DFT (r2SCAN) run on ZrNi8 (I4/mmm) finished: density = 8.948 g/cm³, mean distance to the nearest neighbour = 2.443 Å, lattice constant a = 7.611 Å, lattice constant c = 3.593 Å, mean distance from the Ni site to its 12 nearest neighbours = 2.532 Å
DFT (r2SCAN) run on CdAgCuGeSe2Te2 (P1), under uniaxial strain of +2% in the [010] direction finished: volume = 27.5 Å³ per atom
DFT (r2SCAN) run on ScLaSi (I4/mmm) finished: formation energy = -0.69 eV per atom
DFT (r2SCAN) run on Y4GeBiSe2 (P2/m) finished: volume = 26.4 Å³ per atom
hybrid DFT (HSE06) run on MgAgInSe2S (P1) finished: lattice constant a = 4.160 Å, lattice constant b = 6.018 Å, lattice constant c = 7.273 Å, density = 4.594 g/cm³, mean distance to the nearest neighbour = 2.529 Å
MACE-MPA-0 (machine-learned potential) run on Zn2Cu9 (C2/m) finished: shear modulus (Hill average) = 41.50 GPa, Young's modulus (Hill average) = 111.8 GPa, Poisson's ratio (Hill average) = 0.346, longitudinal speed of sound in a polycrystal = 4.532 km/s, transverse speed of sound in a polycrystal = 2.198 km/s, elastic Debye temperature = 318.2 K
WC run on CsCdTlP2 (C2/m) (remark: doubtful: it includes the strain energy of another functional's geometry) finished: formation energy = -0.18 eV per atom
B3PW91 run on BiInNa2I6 (R3), +1% equibiaxial strain in (0001) finished: calculated band gap = 2.71 eV
DFT (r2SCAN) run on Sn3PbO8 (Pm), +2% biaxial strain in the (001) plane, other dimensions held finished: onset of strong absorption (10 per μm) = 2.434 eV, reflectance at 589 nm = 18.47 %, refractive index at 589 nm = 2.450, extinction coefficient at 589 nm = 0.342, refractive index at 193 nm = 1.902, extinction coefficient at 193 nm = 0.663
r2SCAN-L run on LuSiO (R-3m), +1.12% shear strain between [11-20] and [1-100] finished: hole mass (harmonic mean over directions) = 0.608 m_e
PBEsol+DMFT run on FeRuGa (P21/m) finished: largest lasting moment of a d shell in the paramagnet = 1.744 μB, largest instantaneous moment of a d shell = 2.341 μB, mass enhancement of the quasiparticles = 3.858
MACE-MPA-0 (machine-learned potential) run on HfBaSb2O8 (C2/m) finished: formation energy = -2.26 eV per atom
DFT (PBEsol) run on cubic cesium lead trichloride, +1% equibiaxial strain in (001) finished: calculated band gap = 1.87 eV
hybrid DFT (HSE06) run on TiBaS4 (C2/c) finished: calculated smallest direct gap = 2.496 eV
PET-OMAD-S (machine-learned potential) run on Al3B4Sb5As2 (Imm2) finished: formation energy = 0.24 eV per atom
hybrid DFT (HSE06) run on LiInO2 (P6_3/mmc), lattice parameters set to YLiO2 values finished: mean distance to the nearest neighbour = 1.925 Å, mean distance from the In site to its 6 nearest neighbours = 2.263 Å
DFT (PBEsol) run on CsGeO6Br (P312) finished: lowest optical phonon at the zone centre (negative if imaginary) = 56.31 cm⁻¹, mean electronic relative permittivity = 3.574, long-wavelength refractive index (mean over directions) = 1.891
PET-OMat-S (machine-learned potential) run on SnAuScS3 (Cmcm) (remark: without LO-TO splitting) finished: highest zone-center phonon = 339 cm⁻¹
DFT (r2SCAN) run on Al6ScBN8 (P3m1) finished: volume = 10.4 Å³ per atom
GFN1-xTB (tight binding) run on PdPt3Se8 (C2/m) (remark: doubtful: it includes the strain energy of another functional's geometry) finished: energy relative to the R-3m order = 0.970 meV/atom
DFT (r2SCAN) run on Pb3CdSSe3 (P4mm), +1% biaxial strain in the (001) plane finished: strain normal to the (001) plane = -0.294 %
DFT (PBEsol) run on AlB2-type TaB2 (P6/mmm) finished: bulk modulus = 319 GPa; vs experiment: bulk modulus 336.3 GPa (AlB2-type hexagonal, powder, equation of state from high-pressure X-ray diffraction)
hybrid DFT (HSE06) run on Zr3CdN (Cmcm) finished: calculated band gap = 0.00 eV
PET-OMat-S (machine-learned potential) run on GaNbZrC (P3m1), P3m1 chemical order, 33% hetero-pairs finished: volume = 15.8 Å³ per atom
MN12-SX run on AuHf3 (P4/mmm) finished: density of states within about 0.2 eV of the Fermi level = 0.527 states/eV per atom, mean Fermi velocity = 3.630 10⁵ m/s
hybrid DFT (HSE06) run on TaZrSr2O6 (Fm-3m), -1.5% [110] uniaxial strain, lateral dimensions fixed finished: density of states within about 0.2 eV of the Fermi level = 0.173 states/eV per atom
DFT (LDA) run on HfZrMg4 (Immm) finished: density of states within about 0.2 eV of the Fermi level = 0.926 states/eV per atom
DFT (PBEsol) run on CoMn5 (Cmmm) (remark: doubtful: the run may have ended in a false, metastable or unconverged electronic or spin state) finished: volume = 10.2 Å³ per atom
r2SCAN+rVV10 run on Mo2VC2 (R-3m) finished: volume = 11.0 Å³ per atom
DFT (PBEsol) run on Mn13Fe3 (Amm2) (remark: doubtful) finished: longest distance from Mn to its first shell of neighbours = 2.536 Å
hybrid DFT (HSE06) run on CuSr (P6_3/mmc) finished: volume = 32.2 Å³ per atom
DFT (r2SCAN) run on Mo4NiNb (Cmmm) finished: density of states within about 0.2 eV of the Fermi level = 1.087 states/eV per atom, shear modulus (Hill average) = 74.69 GPa, Young's modulus (Hill average) = 202.1 GPa, Poisson's ratio (Hill average) = 0.353, longitudinal speed of sound in a polycrystal = 5.825 km/s, transverse speed of sound in a polycrystal = 2.777 km/s